We ran rev-vdW-DF2 on ZnGa2STe2Se (P1, no. 1) (+1.6% biaxial strain in (100), no Poisson relaxation) and found that its theoretical smallest direct gap is 0.780 eV.
When Ba2PtH4 (I4/mmm, no. 139) is calculated with r2SCAN, the mean electron effective mass is 0.53 electron masses.
When ZrNbMoIr (F-43m, no. 216) is calculated with optB88-vdW, the density of states within about 0.2 eV of the Fermi level is 0.470 states/eV per atom and the mean Fermi velocity is 3.487 10⁵ m/s.
When Cu2HgGeSSe3 (Cm) is calculated with CAM-B3LYP, the volume is 22.9 Å³ per atom.
We ran HSE06 on SrCaGe2Se4 (P2/m) (-2.4% biaxial strain in the (001) plane) and found that its theoretical band gap is 2.06 eV.
When zirconium triselenide (P21/m, no. 11) ((001) in-plane biaxial strain of +1.5%) is calculated with vdW-DF-cx, the theoretical band gap is 0.55 eV. Experiment gives unstrained ZrSe3 (P21/m) a band gap of 1.1 eV (single crystal, 295 K, optical absorption).
We ran MACE-MPA-0 (machine-learned potential) on Rh4GaAl3 (P4/mmm) and found that its formation energy is -1.01 eV per atom.
We ran HSE06 on Ba2Mg2P2O (I4/mmm, no. 139) and found that its lowest optical phonon at the zone centre (negative if imaginary) is 76.68 cm⁻¹.
We ran PBEsol on CoCu4Sn (F-43m, no. 216) (remark: not the ground state; doubtful) and found that its largest spin moment on one atom is 1.370 μB.
When ordered In0.375Ga0.625Sb (P3m1, no. 156) is calculated with r²SCAN+D3(BJ), the theoretical band gap is 0.00 eV.
When B3 zinc(II) oxide (ε_[110] = -2.4%, uniaxial) is calculated with HSE06, the density is 5.708 g/cm³, the mean distance to the nearest neighbour is 1.973 Å, the shortest distance from O to its first shell of neighbours is 1.973 Å, the longest distance from O to its first shell of neighbours is 1.976 Å and the mean transverse strain is 0.825 %. As measured, unstrained ZnO (phase not stated) has a density of 5.68 g/cm³ (single crystal, hexagonal, class 6mm).
We ran PBEsol+U on DyIrSi3 (I4mm, no. 107) (ε_[100] = -1%, uniaxial) (remark: doubtful: the run may have ended in a false, metastable or unconverged electronic or spin state) and found that its net magnetic moment is 0.91 μB per atom.
When platinum (Cmcm, no. 63) is calculated with PBEsol, the volume is 15.1 Å³ per atom. When Pt (Fm-3m) is measured, the volume is 15.09 Å³/atom (diffraction).
When CuTlSe2 (I-42d) is calculated with PBEsol, the shear modulus (Hill average) is 18.88 GPa, the Young's modulus (Hill average) is 50.95 GPa, the elastic constant C11 is 70.46 GPa, the elastic constant C12 is 49.57 GPa, the elastic constant C13 is 49.07 GPa and the elastic constant C33 is 71.61 GPa.
When MoGeO2 (R-3m, no. 166) (ε_[11-20] = -2%, uniaxial) is calculated with HSE12s, the mean Fermi velocity is 6.969 10⁵ m/s, the energy relative to the unstrained cell is 3.025 meV/atom and the uniaxial stress, positive in tension is -3.696 GPa.
We ran PBEsol on Na2Li4AsSb (Pmm2) (remark: without LO-TO splitting) and found that its highest zone-center phonon frequency is 423 cm⁻¹.